Computed values

MgHg2Te3 (#156)
functional: LDA
Hill-averaged shear modulus G_H: 13.45 GPa
aggregate Young's modulus Y (VRH): 36.62 GPa
single-crystal elastic constant C11: 67.66 GPa
single-crystal elastic constant C12: 36.48 GPa
single-crystal elastic constant C13: 30.01 GPa
single-crystal elastic constant C33: 67.22 GPa

Pb4Te3S (Pm-3m)
functional: GGA-PBEsol
Hill-averaged shear modulus G_H: 27.75 GPa
aggregate Young's modulus Y (VRH): 69.86 GPa
Hill-averaged Poisson ratio: 0.259
polycrystalline longitudinal sound velocity: 3.228 km/s
polycrystalline shear wave velocity: 1.842 km/s
Debye temperature derived from elastic moduli: 192.8 K

CdHgSeTe (#156)
functional: LDA
Hill-averaged shear modulus G_H: 12.18 GPa
aggregate Young's modulus Y (VRH): 34.00 GPa
single-crystal elastic constant C11: 72.39 GPa
single-crystal elastic constant C12: 49.29 GPa
single-crystal elastic constant C13: 41.03 GPa
single-crystal elastic constant C33: 82.57 GPa

beta-Li3Sb
functional: GGA-PBEsol
Hill-averaged shear modulus G_H: 27.65 GPa
aggregate Young's modulus Y (VRH): 65.13 GPa
single-crystal elastic constant C11: 48.41 GPa
single-crystal elastic constant C12: 26.33 GPa
single-crystal elastic constant C44: 50.22 GPa

rock-salt PbTe (Fm-3m)
functional: GGA-PBEsol
Hill-averaged shear modulus G_H: 27.33 GPa
aggregate Young's modulus Y (VRH): 68.25 GPa
single-crystal elastic constant C11: 126.3 GPa
single-crystal elastic constant C12: 4.73 GPa
single-crystal elastic constant C44: 14.92 GPa
Hill-averaged Poisson ratio: 0.249
experiment: shear modulus = 22 GPa (cubic, polycrystal, 293 K, isotropic average from single-crystal data), Young's modulus = 54.1 GPa (300 K, from measured sound speeds, ultrasonic pulse-echo), C11 = 108 GPa (303.2 K, measured by Houston et al.), C12 = 7 GPa (single crystal, 300 K), C44 = 13.43 GPa (single crystal, 303.2 K), Poisson's ratio = 0.27 (cubic, 293 K, polycrystal average from single-crystal data)

TaRu2Al (#123)
functional: MACE-MPA-0 (machine-learned potential)
Hill-averaged shear modulus G_H: 132.0 GPa
aggregate Young's modulus Y (VRH): 340.2 GPa
single-crystal elastic constant C11: 448.9 GPa
single-crystal elastic constant C12: 174.1 GPa
single-crystal elastic constant C13: 168.5 GPa
single-crystal elastic constant C33: 495.9 GPa

Li4Zn4As3P (#215)
functional: PET-OMAD-S (machine-learned potential)
Hill-averaged shear modulus G_H: 44.04 GPa
aggregate Young's modulus Y (VRH): 106.5 GPa
ω_max(Γ) of the simulation cell: 380.2 cm^-1
excess enthalpy over a mechanical mixture of F-43m LiZnP and F-43m LiZnAs: 3.407 meV per atom
Hill-averaged Poisson ratio: 0.209
polycrystalline longitudinal sound velocity: 5.117 km/s

BeSO4 (I-4)
functional: r²SCAN
Hill-averaged shear modulus G_H: 36.49 GPa
aggregate Young's modulus Y (VRH): 81.82 GPa
single-crystal elastic constant C11: 88.45 GPa
single-crystal elastic constant C12: -22.18 GPa
single-crystal elastic constant C13: 29.21 GPa

ZrSiO4 (#141)
functional: GGA-PBEsol
Hill-averaged shear modulus G_H: 101.6 GPa
aggregate Young's modulus Y (VRH): 264.3 GPa
single-crystal elastic constant C11: 406.1 GPa
single-crystal elastic constant C12: 68.03 GPa
single-crystal elastic constant C13: 149.6 GPa
single-crystal elastic constant C33: 465.4 GPa
experiment: shear modulus = 108.92 GPa (zircon, single crystal, 298 K, Hill average from single-crystal elastic constants, ultrasonic pulse), Young's modulus = 172 GPa (zircon, approximate), C11 = 426.8 GPa (single crystal, 295 K, adiabatic), C12 = 70.3 GPa (ultrasonic pulse superposition and phase comparison), C13 = 152 GPa (single crystal, 295 K, adiabatic), C33 = 490.8 GPa (single crystal, 295 K, adiabatic)

Sc3SnC (Pm-3m)
functional: PET-OMAD-S (machine-learned potential)
Hill-averaged shear modulus G_H: 82.94 GPa
aggregate Young's modulus Y (VRH): 196.2 GPa
single-crystal elastic constant C11: 231.7 GPa
single-crystal elastic constant C12: 38.98 GPa
single-crystal elastic constant C44: 75.04 GPa
Hill-averaged Poisson ratio: 0.183

L12 TaIr3
functional: PET-OMAD-S (machine-learned potential)
Hill-averaged shear modulus G_H: 205.4 GPa
aggregate Young's modulus Y (VRH): 508.4 GPa
single-crystal elastic constant C11: 528.1 GPa
single-crystal elastic constant C12: 220.5 GPa
single-crystal elastic constant C44: 249.3 GPa
Hill-averaged Poisson ratio: 0.238

LuCdGe (#186)
functional: MACE-MPA-0 (machine-learned potential)
remark: doubtful: it relaxed to a cell whose proportions differ from the given one's by over 8%
Hill-averaged shear modulus G_H: 27.31 GPa
aggregate Young's modulus Y (VRH): 71.47 GPa
single-crystal elastic constant C11: 103.0 GPa
single-crystal elastic constant C12: 54.80 GPa
single-crystal elastic constant C13: 47.61 GPa
single-crystal elastic constant C33: 69.40 GPa

B2 IrAl (Pm-3m)
functional: GGA-PBEsol
Hill-averaged shear modulus G_H: 116.2 GPa
aggregate Young's modulus Y (VRH): 301.6 GPa
single-crystal elastic constant C11: 367.2 GPa
single-crystal elastic constant C12: 188.8 GPa
single-crystal elastic constant C44: 138.7 GPa
ω_max(Γ) of the simulation cell: 337.1 cm^-1

Ta2NbRu3 (#123)
functional: PET-OMAD-S (machine-learned potential)
Hill-averaged shear modulus G_H: 66.24 GPa
aggregate Young's modulus Y (VRH): 181.0 GPa
single-crystal elastic constant C11: 326.3 GPa
single-crystal elastic constant C12: 125.1 GPa
single-crystal elastic constant C13: 209.4 GPa
single-crystal elastic constant C33: 305.4 GPa

Ti4Fe3Re (#229)
functional: PET-OMAD-S (machine-learned potential)
Hill-averaged shear modulus G_H: 86.00 GPa
aggregate Young's modulus Y (VRH): 224.7 GPa
ω_max(Γ) of the simulation cell: 321.8 cm^-1
excess enthalpy over a mechanical mixture of Pm-3m TiRe and Pm-3m TiFe: 31.42 meV per atom
Hill-averaged Poisson ratio: 0.306
polycrystalline longitudinal sound velocity: 5.963 km/s

BaS3 (#113), -3% biaxial strain in the (110) plane
functional: GGA-PBEsol
Hill-averaged shear modulus G_H: 30.33 GPa
aggregate Young's modulus Y (VRH): 75.99 GPa
elastic strain energy: 14.18 meV per atom
mean in-plane stress (negative in compression): -3.317 GPa
Hill-averaged Poisson ratio: 0.253

Ti2VC2N (#107)
functional: PET-OMat-S (machine-learned potential)
Hill-averaged shear modulus G_H: 177.2 GPa
aggregate Young's modulus Y (VRH): 434.9 GPa
single-crystal elastic constant C11: 506.2 GPa
single-crystal elastic constant C12: 177.1 GPa
single-crystal elastic constant C13: 128.1 GPa
single-crystal elastic constant C33: 509.8 GPa

half-Heusler MgCuBi (F-43m)
functional: PET-OMAD-S (machine-learned potential)
Hill-averaged shear modulus G_H: 30.03 GPa
aggregate Young's modulus Y (VRH): 77.04 GPa
single-crystal elastic constant C11: 93.12 GPa
single-crystal elastic constant C12: 42.01 GPa
single-crystal elastic constant C44: 33.46 GPa
Hill-averaged Poisson ratio: 0.282

GaYN2 (P-4m2)
functional: PET-OMat-S (machine-learned potential)
Hill-averaged shear modulus G_H: 34.48 GPa
aggregate Young's modulus Y (VRH): 94.36 GPa
single-crystal elastic constant C11: 211.6 GPa
single-crystal elastic constant C12: 52.48 GPa
single-crystal elastic constant C13: 98.03 GPa
single-crystal elastic constant C33: 156.1 GPa

zircon-type YAsO4
functional: GGA-PBEsol
Hill-averaged shear modulus G_H: 56.63 GPa
aggregate Young's modulus Y (VRH): 149.3 GPa
single-crystal elastic constant C11: 240.4 GPa
single-crystal elastic constant C12: 43.35 GPa
single-crystal elastic constant C13: 93.33 GPa

defect chalcopyrite HgAl2S4
functional: PET-OMAD-S (machine-learned potential)
Hill-averaged shear modulus G_H: 22.59 GPa
aggregate Young's modulus Y (VRH): 57.01 GPa
single-crystal elastic constant C11: 59.17 GPa
single-crystal elastic constant C12: 27.83 GPa
single-crystal elastic constant C13: 31.98 GPa
single-crystal elastic constant C33: 57.53 GPa

2H graphite (C), +0.5% biaxial strain in the (0001) plane
functional: rev-vdW-DF2
Hill-averaged shear modulus G_H: 117.3 GPa
aggregate Young's modulus Y (VRH): 279.9 GPa
single-crystal elastic constant C11: 1022 GPa
single-crystal elastic constant C12: 169.8 GPa
single-crystal elastic constant C13: -7.05 GPa
single-crystal elastic constant C33: 41.09 GPa
experiment: unstrained C (graphite, P63/mmc): shear modulus = 9.7 GPa (polycrystal, 298 K, isotropic graphite, extrapolated to zero porosity), Young's modulus = 1000 GPa (single crystal, whisker, tensile modulus along whisker axis), C11 = 1060 GPa (velocity of sound), C12 = 180 GPa (single crystal, 293 K), C13 = 15 GPa (298 K, highly ordered pyrolytic graphite, in air), C33 = 36 GPa

ZnSnP2 (#122), on the lattice of ZnSnAs2
functional: GGA-PBEsol
Hill-averaged shear modulus G_H: 35.73 GPa
aggregate Young's modulus Y (VRH): 82.76 GPa
single-crystal elastic constant C11: 74.60 GPa
single-crystal elastic constant C12: 23.06 GPa
single-crystal elastic constant C13: 22.74 GPa

TiAgAl2 (P4/mmm)
functional: PET-OMAD-S (machine-learned potential)
Hill-averaged shear modulus G_H: 51.40 GPa
aggregate Young's modulus Y (VRH): 133.1 GPa
single-crystal elastic constant C11: 161.7 GPa
single-crystal elastic constant C12: 79.72 GPa
single-crystal elastic constant C13: 89.99 GPa
single-crystal elastic constant C33: 133.2 GPa